Computed values

Task: estimate the HSEsol result for the (0001) surface plane of α-quartz silicon dioxide (7.4 Å film).
Answer: computed E$_{g}$^dir 5.133 eV
Experimentally, bulk SiO2 (P42/mnm) has an optical gap of 8.75 eV (single crystal, 290 K, optical absorption threshold).

Q: What does revPBE give for the (111) surface of fluorite-type PtAl2 (Fm-3m) (3.4 Å film)?
A: The surface energy γ is 1.10 J/m2.

Task: estimate the DFT (r2SCAN) result for a substitutional P impurity at the Ge site (site 8 of 9) in ordered Sn$_{0.1}$Ge$_{0.9}$ (Cm) (1 in 27) (remark: doubtful: it includes the strain energy of another functional's geometry).
Answer: substitution energy 0.70 eV

Q: What does MS2 give for Sc$_{3}$Al (P6$_{3}$/mmc)?
A: The density of electronic states g(E) within roughly 0.4 eV on either side of the Fermi level is 1.221 states/eV per atom.

Q: What does DFT-LDA give for a 2D form of BiSbI$_{6}$?
A: The ionization potential (IP) is 6.32 eV.

Q: What does rev-vdW-DF2 give for the (010) surface of SnGeSb2Se2Te3 (Cm) (8.9 Å film) (remark: doubtful)?
A: The workfunction is 4.82 eV.

Task: estimate the SevenNet-0 (machine-learned potential) result for Bi substituting for Te in MgCdTe2 (P-4m2) (1 in 16).
Answer: substitution energy 1.35 eV

Task: estimate the r²SCAN+rVV10 result for a (010)-oriented film of iron ditelluride (about 9 Å thick, with S for the outermost Te) (remark: doubtful).
Answer: net spin moment 0.45 Bohr magnetons per atom

Task: estimate the DFT (r2SCAN) result for ordered Mo$_{0.75}$W$_{0.25}$O$_{3}$ (Im$\bar{3}$m).
Answer: atomic volume 13.6 A^3/atom

Task: estimate the PBE+D3(BJ) result for the (11$\bar{2}$0) surface plane of RbLuOS (R3m) (7.4 Å film) (remark: doubtful: it includes the strain energy of another functional's geometry).
Answer: surface energy γ 0.52 J/m2

Q: What does DFT (PBE) give for a 2D form of 2H-tungsten telluride (P6$_{3}$/mmc) (2 layers)?
A: The electron band mass is 0.46 mₑ.

Task: estimate the DFT-LDA result for the (001) surface plane of FeB-type titanium monosilicide (4.9 Å film).
Answer: average nearest-neighbor distance ⟨d$_{NN}$⟩ 2.437 Å, film thickness (nucleus to nucleus) 4.283 Å and smallest interatomic separation 2.356 Å

Q: What does DFT (r2SCAN) give for Th$_{2}$N$_{2}$BrCl (P2$_{1}$/m)?
A: The unit-cell parameter a is 7.364 Å, the b lattice parameter is 4.092 Å and the unit-cell parameter c is 8.193 Å.

Task: estimate the DFT (r2SCAN) result for a neutral O interstitial in hexagonal Na3Sb (P63/mmc) (24-atom cell).
Answer: computed largest E$_{g}$ near the Fermi energy 0.948 eV and computed E$_{LUMO}$ − E$_{HOMO}$ 0.948 eV
Experiment gives undoped Na3Sb (α, P63/mmc) a band gap of 1.1 eV.

Q: What does hybrid DFT (HSE06) give for the (11$\bar{2}$0) surface plane of Ba$_{2}$ScTaS$_{6}$ (R$\bar{3}$) (10.6 Å film)?
A: The computed E$_{g}$^dir is 1.660 eV.

Task: estimate the r²SCAN+D3(BJ) result for a (110)-oriented film of cesium (about 8 Å thick, with Rb for the outermost Cs).
Answer: density of electronic states g(E) within roughly 0.2 eV on either side of the Fermi level 1.057 states/eV per atom